1. intermetallic Ba2SrCa in P4mm, No. 99: HISS density of states within about 0.2 eV of the Fermi level 0.831 states/eV per atom, mean Fermi velocity 2.382 10⁵ m/s
2. MgY2N in P63/mmc: HSEsol computed band gap 0.00 eV
3. BaLa2Co in R3m: hybrid DFT (HSE06) formation energy 0.11 eV/atom
4. NbNi3 in P63/mmc: MACE-MPA-0 (machine-learned potential) volume 12.4 Å³/atom; vs expt.: NbNi3 (Pmmn): volume = 12.44 Å³/atom (diffraction)
5. sodium scandium osmium hydride (NaScOsH6) in F-43m, No. 216: PBEsol+D3(BJ) volume 8.1 Å³/atom
6. titanium sulfide (Ti5S4) in I4/m, No. 87: DFT (PBEsol) bulk modulus 105 GPa
7. BeIn2SnAs2P2 in C2, No. 5, at p = 3 GPa: DFT (r2SCAN) computed band gap 1.04 eV
8. BeZn4S5 in I-4m2: TASK computed band gap 4.24 eV
9. intermetallic TaPt in P4/nmm, No. 129: optB88-vdW density of states within about 0.2 eV of the Fermi level 0.479 states/eV per atom, mean Fermi velocity 5.514 10⁵ m/s
10. LaSb2O4I in P4/mmm, No. 123: DFT (r2SCAN) lattice constant a 3.910 Å, lattice constant c 9.669 Å, density 6.440 g/cm³, mean distance to the nearest neighbour 2.404 Å
11. Cs2KLa3TeSe5 in Cm, No. 8: DFT (PBEsol) static dielectric constant 13.6
12. Ti3S3Se2Te in R3, No. 146, at p = 1.5 GPa: r²SCAN+D3(BJ) change in volume -3.960 %
13. Mg6Se4TeS in Cm, No. 8: PET-OMat-S (machine-learned potential) (remark: without LO-TO splitting) highest zone-center phonon frequency 324 cm-1
14. Ti3VC2N2 in R-3m: hybrid DFT (HSE06) density of states within about 0.2 eV of the Fermi level 0.274 states/eV per atom
15. La6SbAs2Te3 in C2/m, No. 12: DFT (LDA) volume 31.0 Å³/atom
16. Ag2InGaO4 in Pnnm: PET-MAD-S 1.6+D3(BJ) (machine-learned potential) shear modulus (Hill average) 35.92 GPa, Young's modulus (Hill average) 99.06 GPa, Poisson's ratio (Hill average) 0.379, longitudinal speed of sound in a polycrystal 5.011 km/s, transverse speed of sound in a polycrystal 2.212 km/s, elastic Debye temperature 315.1 K
17. zinc niobium fluoride (ZnNbF6) in P312, No. 149, at p = 20 GPa: MS1 density of states within about 0.2 eV of the Fermi level 1.107 states/eV per atom
18. ZrSn2S5Se in P3m1: rVV10 computed smallest direct gap 0.927 eV
19. Ba2Ni2Pt in P-3m1: DFT (PBEsol) volume 28.8 Å³/atom
20. Cu2ZnSnSe3S in Cm, No. 8: DFT (r2SCAN) mean distance from the Zn site to its 4 nearest neighbours 2.442 Å
21. CsMg4PAs2 in P4/mmm, No. 123: DFT (r2SCAN) lattice constant a 4.434 Å, lattice constant c 10.73 Å, density 3.236 g/cm³, mean distance to the nearest neighbour 2.781 Å, shortest distance from Cs to its first shell of neighbours 3.944 Å, longest distance from Cs to its first shell of neighbours 4.434 Å
22. Na6H4IBr in C2/m, No. 12: DFT (PBEsol) volume 19.6 Å³/atom
23. La4S2TeSeH4 in C2/m, +1.6% biaxial strain in the (001) plane: DFT (r2SCAN) longest distance from La to its first shell of neighbours 2.423 Å, strain normal to the (001) plane -0.792 %
24. intermetallic Mn2OsAl3 in P4/mmm, No. 123: hybrid DFT (HSE06) density of states within about 0.2 eV of the Fermi level 0.222 states/eV per atom, spin polarisation near the Fermi level -36.68 %, largest spin moment on one atom 4.003 μB